{"formula": "Pb₃SSeTe(110) slab", "sg": "I4mm", "case": "film 9.3 angstroms in thickness", "xc": "PBE", "electron affinity [eV]": 3.66}
{"formula": "2H delafossite GaCuO₂(101̄0) slab", "case": "film 7.9 angstroms in thickness", "xc": "HSE06+D3(BJ)", "electron affinity [eV]": 3.92}
{"formula": "GeSiN₂O(010) slab", "sg": "Cm", "case": "film 4.5 angstroms in thickness", "xc": "PBEsol", "electron affinity [eV]": 5.54}
{"formula": "LuInO3", "sg": "R-3", "case": "(0001) surface, 9.8 Å film", "xc": "r²SCAN+D3(BJ)", "electron affinity [eV]": 1.30}
{"formula": "Hf2TeSe3", "case": "sheet", "xc": "PBE", "electron affinity [eV]": 4.91}
{"formula": "MgZnO₂(001) slab", "sg": "I4₁/amd", "case": "film 6.4 angstroms in thickness", "xc": "LDA", "electron affinity [eV]": 3.31}
{"formula": "baddeleyite-type TiO₂(001) slab", "case": "film 9.9 angstroms in thickness", "experimental value": "TiO2 (rutile, P42/mnm): electron affinity 4 eV (single crystal, derived from Au barrier height, assuming effective mass 9 m0, Au Schottky barrier)", "xc": "PBEsol", "remark": "doubtful: the cells may differ in a second way, such as a distortion that only some of them made, so their differences needn't come from the stated change", "electron affinity [eV]": 4.95}
{"formula": "ZrSnS₄", "sg": "P2/m", "case": "atomically thin sheet, 1L nanosheet", "xc": "PBE+D3(BJ)", "electron affinity [eV]": 6.24}
{"formula": "HfS₃", "case": "atomically thin sheet", "xc": "PBE", "electron affinity [eV]": 4.82}
{"formula": "In₂CS(112̄0) slab", "sg": "R3m", "case": "film 5.8 angstroms in thickness", "xc": "PBE", "electron affinity [eV]": 4.36}
{"formula": "K₃AuGe₄(100) slab", "sg": "Pmmn", "case": "film 13.1 angstroms in thickness", "xc": "r2SCAN", "electron affinity [eV]": 2.37}
{"formula": "MgCdCl₂Br₂", "sg": "Cm", "case": "atomically thin sheet, 3 ML", "xc": "RPBE+D3", "remark": "doubtful", "electron affinity [eV]": 3.54}
{"formula": "hexagonal Na₃P(0001) slab", "sg": "P6₃/mmc", "case": "film 17.5 angstroms in thickness", "xc": "r2SCAN", "electron affinity [eV]": 1.77}
{"formula": "In₂PAs(110) slab", "sg": "I4̄2d", "case": "film 8.4 angstroms in thickness", "xc": "PBE", "electron affinity [eV]": 3.95}
{"formula": "InSe", "sg": "R3m", "case": "atomically thin sheet, 1L nanosheet", "experimental value": "InSe (layered, R3m): electron affinity 4.45 eV (few layers)", "xc": "optB88-vdW", "electron affinity [eV]": 4.71}
{"formula": "In₃P₂As(010) slab", "sg": "Imm2", "case": "film 12.6 angstroms in thickness", "xc": "r2SCAN", "electron affinity [eV]": 4.11}